DFT results

| Crystal | Symmetry | Case | Method | Remark | Result | lab value |
|---|---|---|---|---|---|---|
| Na$_{5}$Mn$_{3}$Sb$_{2}$O$_{10}$ | P1 | - | r2SCAN+U | the magnetic order is undecided | maximum atomic magnetic moment μ$_{max}$ 4.23 μB; volume magnetization μ$_{0M}$ 0.24 T; E(lowest non-FM order) − E(FM) -24 meV per magnetic atom | - |
| Cu$_{3}$PS$_{4}$ | Pmn2$_{1}$ | - | an optimally tuned hybrid with spin-orbit coupling | - | calculated band gap 2.4 eV | - |
| Mg3ZnSe4 | P-43m | - | r2SCAN+rVV10 | - | lattice thermal conductivity along the a axis at 300 K from the Boltzmann transport equation with r2SCAN 15.57 W m⁻¹ K⁻¹; b-axis κ$_{l}$ at T = 300 K obtained by solving the BTE with the r²SCAN functional 15.57 W m⁻¹ K⁻¹; κ$_{L}$,c(300 K) from DFT (r2SCAN) + phonon BTE 15.57 W m⁻¹ K⁻¹; phonon MFP at 50% of cumulative κ$_{L}$ at 300 K from the Boltzmann transport equation with r2SCAN 123.3 nm; direction-averaged phonon thermal conductivity of the isotopically pure crystal at 300 K from the Boltzmann transport equation with r2SCAN 16.57 W m⁻¹ K⁻¹; four-phonon scattering fraction for heat-carrying modes at 300 K from the Boltzmann transport equation with r2SCAN 15.9 % | - |
| Bi$_{3}$SbO$_{7}$ | Cmcm | carriers: both | HSE06 with spin-orbit coupling where it matters, over all directions | - | electron effective mass 1.83 m_0 | - |
| LaRh3B2 | P6/mmm | - | DFT-r2SCAN | - | rigidity modulus 97 GPa; elastic modulus (E) 253 GPa | - |
| Cd2AuGaSe4 | Cm | - | HSE06 with spin-orbit coupling where it matters, over all directions | - | electron effective mass 0.09 m_0 | - |
| Y$_{4}$Te$_{7}$ | P$\bar{4}$2m | - | Boltzmann equation in r2SCAN+rVV10 | - | r2SCAN BTE coherent share of κ$_{lat}$ at 300 K 6.30 %; mean relative phonon linewidth at 300 K (BTE, r2SCAN) 1.09 % | - |
| CaGeSe$_{2}$ | Pm | - | derived from AMSET without the carriers' screening of phonons (r2SCAN's bands fitted to HSE06's, with spin-orbit coupling), and from the phonons' Boltzmann equation (r2SCAN+rVV10) | - | maximum p-type thermoelectric figure of merit at 900 K (κ$_{L}$ scaled from 300 K) 0.56 | - |
| Ta$_{4}$NiGa | P4/mcc | - | DFT-r2SCAN | - | bulk modulus B 214 GPa | - |
| Ca$_{5}$Al$_{2}$Sb$_{6}$ | Pbam | - | DFT-r2SCAN | - | density 4.29 g/cm³; energy above the convex hull of competing phases -18 meV/atom; energy of cohesion 3.48 eV/atom | density 4.26 g/cm³ (Ca5Ga2As6 type, single crystal, directly measured density, not X-ray) |
| Tb$_{5}$Zn$_{2}$Sb | I4/mcm | - | DFT-r2SCAN | 4f moments left out; the magnetic order is undecided | magnetic moment per atom 0.0 μ_B/atom | - |
| Ba4Ta2O9 | P321 | temperature: 100 | DFT-r2SCAN | - | κ$_{L}$ along the highest-κ direction at 100 K (r2SCAN, BTE) 4.27 W m⁻¹ K⁻¹; direction-averaged phonon thermal conductivity of the isotopically pure crystal at 100 K from the Boltzmann transport equation with r2SCAN 3.99 W m⁻¹ K⁻¹; four-phonon scattering fraction for heat-carrying modes at 100 K from the Boltzmann transport equation with r2SCAN 3.7 %; phonon MFP at 50% of cumulative κ$_{L}$ at 100 K from the Boltzmann transport equation with r2SCAN 122.5 nm; lattice thermal conductivity along the a axis at 100 K from the Boltzmann transport equation with r2SCAN 3.79 W m⁻¹ K⁻¹; b-axis κ$_{l}$ at T = 100 K obtained by solving the BTE with the r²SCAN functional 3.79 W m⁻¹ K⁻¹ | - |
| inverse spinel NiGa$_{2}$O$_{4}$ | Imma | - | HSE06, on the structure from r2SCAN+U | - | high-frequency dielectric constant ε$_{∞}$ 3.90 | - |
| Zn$_{2}$Si$_{2}$AsP$_{3}$ | C2 | - | AMSET without the carriers' screening of phonons (r2SCAN's bands fitted to HSE06's, with spin-orbit coupling) | - | hole mobility at 600 K (AMSET) 104 cm²/(V s); AMSET-predicted Seebeck coefficient α at n$_{h}$ = 10¹⁹ cm⁻³ and T = 600 K 390 μV K⁻¹; AMSET hole mobility along the second-best axis at 600 K 94 cm²/(V s); Fröhlich scattering rate for holes in the pristine material at 600 K 30.6 per ps; ratio of POP to total scattering rate for holes in the pristine crystal at T = 600 K 90 %; hole conductivity σ$_{p}$ from AMSET (10¹⁹ holes/cm³, 600 K) 91 S/cm | - |
| Cd4BeTe5 | I-4 | - | MPB, on r2SCAN with the gap of HSE06 | - | minimum waveguide pitch (two guides, λ = 1550 nm) 1419 nm | - |
| Ni$_{3}$Cu$_{4}$Zn | C2/m | - | DFT-r2SCAN | the magnetic order is undecided | maximum atomic magnetic moment μ$_{max}$ 0.30 μB; volume magnetization μ$_{0M}$ 0.00 T; absolute value of the spin polarization at E$_{F}$ 0.00 %; E(lowest non-FM order) − E(FM) -1 meV per magnetic atom | - |
| α-GeSe | Pnma | - | AMSET without the carriers' screening of phonons (r2SCAN's bands fitted to HSE06's, with spin-orbit coupling) | - | AMSET electron drift mobility at T = 300 K 120 cm²/(V s); (S²σ)_max (n-type, T = 300 K, AMSET) 34.9 μW/(cm K²); AMSET-predicted Seebeck coefficient α at 300 K for 10¹⁹ cm⁻³ electron doping -342 μV K⁻¹; peak n-type ZT at 300 K with an assumed lattice thermal conductivity 0.67; AMSET-calculated n-type mobility at 300 K along the axis with the second-highest mobility 82 cm²/(V s); 1/τ$_{POP}$ (electrons, pure crystal, 300 K) 36.6 per ps | - |
| Ca$_{2}$Ge$_{3}$O$_{8}$ | C2/m | temperature: 300 | DFT-HSE06 | - | phonon thermal conductivity along c at 300 K from Boltzmann transport calculations with the HSE06 hybrid functional 9.78 W m⁻¹ K⁻¹ | - |
| Gd$_{6}$FeBi$_{2}$ | P$\bar{6}$2m | - | DFT-r2SCAN | - | density 8.99 g/cm³; energy above the convex hull of competing phases -13 meV/atom; energy of cohesion 4.26 eV/atom | - |
| MnP-type NiSi | - | - | r2SCAN, from the Fermi surface | - | average plasma frequency 5.41 eV | plasma energy 3.8 eV (Drude fit to optical constants) |
| Zr32C31 | Pm-3m | - | r2SCAN, from the optical spectrum | - | Drude plasma frequency 2.23 eV | - |
| monoclinic YO(OH) | - | - | DFT-HSE06 | - | calculated smallest direct gap 5.84 eV; calculated SOC-corrected band gap 5.78 eV | - |
| La2ThS5 | Pnma | - | DFT-r2SCAN | - | lattice thermal conductivity along the a axis at 300 K from the Boltzmann transport equation with r2SCAN 2.10 W m⁻¹ K⁻¹; b-axis κ$_{l}$ at T = 300 K obtained by solving the BTE with the r²SCAN functional 2.74 W m⁻¹ K⁻¹; κ$_{L}$,c(300 K) from DFT (r2SCAN) + phonon BTE 2.38 W m⁻¹ K⁻¹; phonon MFP at 50% of cumulative κ$_{L}$ at 300 K from the Boltzmann transport equation with r2SCAN 45.4 nm; direction-averaged phonon thermal conductivity of the isotopically pure crystal at 300 K from the Boltzmann transport equation with r2SCAN 2.41 W m⁻¹ K⁻¹; four-phonon scattering fraction for heat-carrying modes at 300 K from the Boltzmann transport equation with r2SCAN 3.6 % | - |
| α-BaCu$_{2}$Se$_{2}$ | - | - | r2SCAN+rVV10 | - | volume 21 Å³ per atom | volume 21.78 Å³/atom (diffraction) |
| La$_{4}$P$_{3}$Se | Cmmm | - | phonons alone in r2SCAN, at 300 K | - | electron mean free path λ at 300 K (r2SCAN, with any SOC correction) 13.3 nm; resistivity due to electron-phonon scattering at 300 K 22.97 uOhm cm | - |
| Co2CuGe2 | Pmma | - | DFT-r2SCAN | - | volume 13 Å³ per atom | - |
| ordered ZnTe$_{0.25}$S$_{0.75}$ (100) | P$\bar{4}$3m | - | r2SCAN+rVV10 | - | surface energy σ 0.7 J m-2 | - |
| MnPt$_{5}$ | Cmmm | - | DFT-r2SCAN | - | formation energy from the elements -0.4 eV/atom | - |
| SrAg$_{2}$Sn$_{2}$ | I4/mmm | - | r2SCAN+rVV10 | - | volume 25 Å³ per atom | volume 25.58 Å³/atom (diffraction) |
| K$_{10}$Co$_{4}$O$_{9}$ | P1 | - | r2SCAN+U | - | maximum atomic magnetic moment μ$_{max}$ 2.33 μB; volume magnetization μ$_{0M}$ 0.00 T; E(lowest non-FM order) − E(FM) -40 meV per magnetic atom | - |
| ZrNbB3 | Cmcm | - | linear response in r2SCAN | - | electron-phonon coupling strength 0.18 | - |
| NaZn$_{2}$InTe$_{4}$ | I$\bar{4}$2m | - | HSE06 with independent particles, at long wavelengths | - | zero-frequency IPA birefringence from the HSE06 band structure 0.031; zero-frequency refractive index n(0) from HSE06 bands in the IPA 2.55 | - |